DFT results

We ran HSE on calcium platinum boride (Ca2PtB) (R3m, rhombohedral) and found that its density of states within about 0.2 eV of the Fermi energy is 0.659 states/eV per atom.
When CaLa2AlO (P4/mmm) is calculated with AM05, the density of states within about 0.2 eV of the Fermi energy is 0.501 states/eV per atom.
When intermetallic PtCu3Al4 (P4/mmm, tetragonal) is calculated with GGA-PBEsol, the density of states within about 0.2 eV of the Fermi energy is 0.263 states/eV per atom.
When intermetallic Sc3TiAu4 (P4/mmm, tetragonal) is calculated with WC, the density of states within about 0.2 eV of the Fermi energy is 0.862 states/eV per atom, the degree of spin polarisation around E_F is 10.61 % and the highest spin moment of any atom is 0.730 μB.
When silver zirconium indium carbide (AgZr4InC2) (P-6m2, hexagonal) is calculated with DFT-LDA, the density of states within about 0.2 eV of the Fermi energy is 0.611 states/eV per atom.
We ran DFT-LDA on C11b Cr2Al (I4/mmm) (+1% uniaxial strain along [100]) and found that its density of states within about 0.2 eV of the Fermi energy is 0.831 states/eV per atom, its average Fermi velocity is 2.779 10⁵ m/s, its strain energy per atom is 1.141 meV/atom and its uniaxial stress (+ tensile, − compressive) is 3.079 GPa.
When intermetallic Mg3CuZn2 (P4/mmm, tetragonal) is calculated with r2SCAN+D3(BJ)+SOC, the density of states within about 0.2 eV of the Fermi energy is 0.275 states/eV per atom.
When intermetallic CuAg3 (Pm-3m, cubic) (same cell size and shape as PdAg3) is calculated with r2SCAN+SOC, the density of states within about 0.2 eV of the Fermi energy is 0.269 states/eV per atom.
When intermetallic Ti2TaMo3 (Cmmm, orthorhombic) (+2% uniaxial strain parallel to [100]) is calculated with r²SCAN, the density of states within about 0.2 eV of the Fermi energy is 1.402 states/eV per atom, the strain energy per atom is 1.080 meV/atom and the uniaxial stress (+ tensile, − compressive) is 1.393 GPa.
We ran vdW-DF on CaPdAuZn (R3m) and found that its density of states within about 0.2 eV of the Fermi energy is 0.355 states/eV per atom and its average Fermi velocity is 8.052 10⁵ m/s.
When manganese nickel sulfide (MnNi3S4) (P-43m, cubic) ((110) biaxial strain, ε = -2.25%) is calculated with DFT-LDA, the density of states within about 0.2 eV of the Fermi energy is 0.526 states/eV per atom.
We ran GGA-PBEsol on intermetallic Mg4Al (I4/m, tetragonal) and found that its density of states within about 0.2 eV of the Fermi energy is 0.413 states/eV per atom, its direction-averaged Drude plasma frequency is 7.774 eV, its in-plane Drude plasma frequency is 7.701 eV, its free-carrier plasma energy in the c direction is 7.917 eV, its bulk resistivity × MFP, directional mean is 9.090 10⁻¹⁶ Ω m² and its in-plane ρλ product is 9.232 10⁻¹⁶ Ω m².
In the lab, unstrained SrFeO3 (perovskite, Pm-3m) shows an ordered moment of 2.7 μB (for Fe, 77 K, helical spin structure). We ran r2SCAN+rVV10 on cubic perovskite SrFeO3 (Pm-3m, cubic) (+3% biaxial strain in (110), no Poisson relaxation) and found that its density of states within about 0.2 eV of the Fermi energy is 0.138 states/eV per atom, its degree of spin polarisation around E_F is 50.74 % and its highest spin moment of any atom is 3.462 μB.
We ran OFR2 on RuRh3Al4 (Pmmm) and found that its density of states within about 0.2 eV of the Fermi energy is 0.171 states/eV per atom.
We ran r²SCAN on V2Mo3 (R-3m) and found that its density of states within about 0.2 eV of the Fermi energy is 0.582 states/eV per atom, its direction-averaged Drude plasma frequency is 6.291 eV, its in-plane Drude plasma frequency is 6.463 eV, its free-carrier plasma energy in the c direction is 5.932 eV, its bulk resistivity × MFP, directional mean is 8.047 10⁻¹⁶ Ω m² and its in-plane ρλ product is 7.694 10⁻¹⁶ Ω m².
We ran optB86b-vdW on iridium nickel magnesium boride (IrNi2MgB) (P4/mmm, tetragonal) (same cell size and shape as IrNi2InB) and found that its density of states within about 0.2 eV of the Fermi energy is 0.250 states/eV per atom and its highest spin moment of any atom is 0.000 μB.
We ran GGA-PBEsol on intermetallic InCu2Sn4 (R-3m, rhombohedral) and found that its density of states within about 0.2 eV of the Fermi energy is 0.370 states/eV per atom, its Voigt–Reuss–Hill shear modulus is 19.60 GPa, its Young's modulus (Voigt–Reuss–Hill average) is 53.49 GPa, its single-crystal elastic constant C11 is 94.00 GPa, its single-crystal elastic constant C12 is 48.97 GPa and its single-crystal elastic constant C13 is 57.02 GPa.
We ran MS2 on Ge2Sn (Imm2, orthorhombic) and found that its density of states within about 0.2 eV of the Fermi energy is 0.022 states/eV per atom.
When intermetallic La2InGa3Al4 (Amm2, orthorhombic) (+1.6% uniaxial strain parallel to [001]) is calculated with HSE12s, the density of states within about 0.2 eV of the Fermi energy is 0.441 states/eV per atom, the strain energy per atom is 1.309 meV/atom and the uniaxial stress (+ tensile, − compressive) is 1.126 GPa.
When hafnium tantalum nitride (HfTa2N) (P4/nmm, tetragonal) is calculated with HSE, the density of states within about 0.2 eV of the Fermi energy is 0.447 states/eV per atom, the Voigt–Reuss–Hill shear modulus is 92.48 GPa, the Young's modulus (Voigt–Reuss–Hill average) is 244.5 GPa, the single-crystal elastic constant C11 is 302.4 GPa, the single-crystal elastic constant C12 is 187.6 GPa and the single-crystal elastic constant C13 is 174.2 GPa.
When Sc3Pd2Zn (P4/mmm) is calculated with vdW-DF3-opt1 (remark: doubtful: the average over energy may be far from the value at the Fermi level itself, and can even change the other way), the density of states within about 0.2 eV of the Fermi energy is 0.651 states/eV per atom.
When titanium tungsten carbide (TiW2C2) (Immm, orthorhombic) is calculated with HSE, the density of states within about 0.2 eV of the Fermi energy is 0.326 states/eV per atom, the Voigt–Reuss–Hill shear modulus is 160.6 GPa, the Young's modulus (Voigt–Reuss–Hill average) is 404.2 GPa, the ν_H is 0.258, the longitudinal sound velocity v_l (polycrystalline) is 6.255 km/s and the polycrystalline shear wave velocity is 3.570 km/s.
In experiments on unstrained Mn3Ge (Pm-3m), the ordered moment is 0.87 μB (powder, for Mn, saturation magnetisation per Mn). When L12 Mn3Ge (-2.4% uniaxial strain parallel to [001]) is calculated with SCAN+rVV10, the density of states within about 0.2 eV of the Fermi energy is 0.824 states/eV per atom, the average Fermi velocity is 1.566 10⁵ m/s, the degree of spin polarisation around E_F is -79.73 %, the highest spin moment of any atom is 2.343 μB, the strain energy per atom is -16.00 meV/atom and the uniaxial stress (+ tensile, − compressive) is -0.388 GPa.
When ScCu4Ga (Cmmm) is calculated with GGA-PBEsol, the density of states within about 0.2 eV of the Fermi energy is 0.519 states/eV per atom, the Voigt–Reuss–Hill shear modulus is 58.98 GPa, the Young's modulus (Voigt–Reuss–Hill average) is 153.9 GPa, the direction-averaged Drude plasma frequency is 5.842 eV, the bulk resistivity × MFP, directional mean is 9.150 10⁻¹⁶ Ω m² and the ν_H is 0.305.
We ran GGA-PBEsol on intermetallic Au3AgZn4 (R-3m, rhombohedral) (at 10 GPa) and found that its density of states within about 0.2 eV of the Fermi energy is 0.229 states/eV per atom.
We ran LAK on In3BN2P2 (P-4m2, tetragonal) and found that its density of states within about 0.2 eV of the Fermi energy is 0.073 states/eV per atom.
We ran GGA-PBEsol on intermetallic SrGa3Al4 (P4/mmm, tetragonal) and found that its density of states within about 0.2 eV of the Fermi energy is 0.243 states/eV per atom, its Voigt–Reuss–Hill shear modulus is 36.96 GPa, its Young's modulus (Voigt–Reuss–Hill average) is 92.67 GPa, its single-crystal elastic constant C11 is 99.91 GPa, its single-crystal elastic constant C12 is 34.21 GPa and its single-crystal elastic constant C13 is 45.24 GPa.
When intermetallic Hf3In (Pm-3n, cubic) (at 6 GPa) is calculated with SG4, the density of states within about 0.2 eV of the Fermi energy is 0.808 states/eV per atom.
We ran WC on tungsten niobium silicide (WNbSi) (Pmmn, orthorhombic) and found that its density of states within about 0.2 eV of the Fermi energy is 0.532 states/eV per atom.
When intermetallic W2CoCu (Pmm2, orthorhombic) (same cell size and shape as W2CoPt) is calculated with GGA-PBEsol, the density of states within about 0.2 eV of the Fermi energy is 0.833 states/eV per atom, the average Fermi velocity is 3.201 10⁵ m/s, the direction-averaged Drude plasma frequency is 4.573 eV and the bulk resistivity × MFP, directional mean is 9.089 10⁻¹⁶ Ω m².
We ran HSE06+D3(BJ) on HfW2S6 (P-31m) and found that its density of states within about 0.2 eV of the Fermi energy is 0.348 states/eV per atom.
We ran GGA-PBEsol on LaAu2B2C (I4/mmm) and found that its density of states within about 0.2 eV of the Fermi energy is 0.288 states/eV per atom, its Voigt–Reuss–Hill shear modulus is 65.50 GPa, its Young's modulus (Voigt–Reuss–Hill average) is 173.4 GPa, its single-crystal elastic constant C11 is 229.0 GPa, its single-crystal elastic constant C12 is 144.7 GPa and its single-crystal elastic constant C13 is 111.0 GPa.